Simulation summary

* cesium lanthanum sulfide CsLaS2 in R-3m, no. 166: HSE06 computed smallest direct gap 3.53 eV
* half-Heusler ZrPdSn: r2SCAN computed smallest direct gap 1.26 eV
* Bi2Ge2Po2Te3 in P3m1: r2SCAN+D4 volume 32.2 A^3/atom
* Cs2AsF5 in I4mm, no. 107: GW (G0W0 from r2SCAN) computed bandgap 8.18 eV
* potassium cobalt fluoride KCoF4 in Pmm2, no. 25: HSE06 computed bandgap 3.11 eV
* LaB3O6 in C2, no. 5: HSE06 computed smallest direct gap 6.66 eV
* lanthanum manganese oxide La2MnO4 in Cmce, no. 64: r2SCAN+U volume 14.7 A^3/atom
* iron beryllium boride FeBeB in P4/nmm, no. 129: r2SCAN volume 7.7 A^3/atom
* lanthanum fluoride LaF3 in P63/mmc, no. 194: r2SCAN volume 13.8 A^3/atom; vs experimental value: volume = 13.70 Å³/atom (diffraction)
* thallium barium oxide Tl4Ba3O5 in R-3m, no. 166: HSE06 computed smallest direct gap 2.68 eV
* thallium mercury telluride Tl2Hg6Te7 in P42nm, no. 102: r2SCAN net magnetic moment μ 0.00 μB/atom
* Ca3Ni11B4 in P6/mmm: r2SCAN volume 11.8 A^3/atom